Simulation summary

Within LAK, Cu2NiO4Si (space group P2/m, monoclinic) (-0.8% [001] uniaxial strain) is found to have a net spin moment of 0.25 μB/atom.

MoSe4V (space group P-6m2, hexagonal) (in the MoVS4 lattice) was studied in HISS, where its net spin moment equals 0.17 μB/atom.

MnNiYZn (space group R3m, rhombohedral) was studied in vdW-DF-C09, where its net spin moment equals 0.77 μB/atom.

Within DFT-PBEsol, CoFe2 (space group P-3m1, trigonal) (-3% equibiaxial strain in (0001)) is found to have a net spin moment of 2.24 μB/atom.

Co2GaGe (space group Fm-3m, cubic) was studied in r2SCAN+SOC, where its net spin moment equals 0.36 μB/atom.

Mn2Pd3Cu (space group P4/mmm) was studied in HSEsol (remark: doubtful: it relaxed to a cell whose proportions differ from the given one's by over 8%), where its net spin moment equals 0.00 μB/atom.

Fe2MnPt (space group R-3m, rhombohedral) (in the MnFe2Ni lattice) was studied in BEEF-vdW, where its net spin moment equals 2.13 μB/atom.

Within HISS, CoNi (space group Pm-3m, cubic) is found to have a net spin moment of 1.35 μB/atom. Experimentally, CoNi (alloy, Fm-3m) has a saturation moment per atom of 1.235 μB (magnetic induction).

BaIrO6Pd (space group P312, trigonal) was studied in DFT (LDA), where its net spin moment equals 0.28 μB/atom.

Within PBEsol+U+SOC, Co2DyTi2 (space group I4/mmm, tetragonal) is found to have a net spin moment of 1.03 μB/atom.

F6NO2Pt (space group Cmmm, orthorhombic) was studied in PBEsol+SOC, where its net spin moment equals 0.05 μB/atom.

Within BEEF-vdW, CoCuNi (space group P4mm, tetragonal) is found to have a net spin moment of 0.73 μB/atom.

CoNi4Pd (space group Cmmm, orthorhombic) was studied in DFT-r2SCAN, where its net spin moment equals 0.89 μB/atom.

Au2MgMnN2Ni4 (space group I4/mmm, tetragonal) (-3% equibiaxial strain in (100)) was studied in DFT-r2SCAN (remark: not the ground state), where its net spin moment equals 0.38 μB/atom.

TiCu2Co2 (space group I4/mmm) was studied in DFT-r2SCAN, where its net spin moment equals 0.73 μB/atom.

Within DFT-PBEsol, CrN2Ti (space group C2/m, monoclinic) is found to have a net spin moment of 0.51 μB/atom.

Ba2CrNbO5S (space group I4mm, tetragonal) was studied in DFT-PBEsol (remark: not the ground state), where its net spin moment equals 0.30 μB/atom.

Within AM05, CrPt4V (space group Pmmm, orthorhombic) (-3% [010] uniaxial strain) is found to have a net spin moment of 0.23 μB/atom.

Within mBEEF, TaCoNiCu (space group Pmmm) (on the lattice of TaRuNiCu) is found to have a net spin moment of 0.17 μB/atom.

ordered LaCo2Sb1.5As0.5 (space group Amm2, orthorhombic) was studied in DFT-PBEsol, where its net spin moment equals 0.33 μB/atom.

Within DFT-HSE06, AuFe4Zr (space group F-43m, cubic) (-0.5% equibiaxial strain in (001)) is found to have a net spin moment of 1.69 μB/atom.

NiCu (space group R-3m) was studied in DFT-PBEsol, where its net spin moment equals 0.19 μB/atom.

platinum manganese (MnPt) (space group Pmma, orthorhombic) was studied in AM05+SOC, where its net spin moment equals 0.00 μB/atom.

CaFeO2 (space group C2/m, monoclinic) was studied in PBEsol+SOC, where its net spin moment equals 0.78 μB/atom.